{"formula": "magnesium tetraboride (MgB4)", "sg": "#62", "xc": "r²SCAN", "unit-cell edge length a [angstrom]": 5.483, "unit cell dimension b [angstrom]": 4.380, "unit-cell parameter c [angstrom]": 7.399, "ρ_calc [g cm⁻³]": 2.525, "average nearest-neighbor distance [angstrom]": 1.835, "shortest interatomic distance [angstrom]": 1.681, "measured": "a = 5.464, b = 4.428, c = 7.472 Å (diffraction, on the paper's own axes), density = 2.495 g/cm³ (pycnometry)"}
{"formula": "Hf2TaNb3C6", "sg": "#164", "case": "neutral tantalum-on-hafnium antisite, 36 atoms per supercell, pure elements as reference", "xc": "r2SCAN+SOC", "remark": "doubtful: it includes the strain energy of another functional's geometry", "E_f [eV]": 0.96}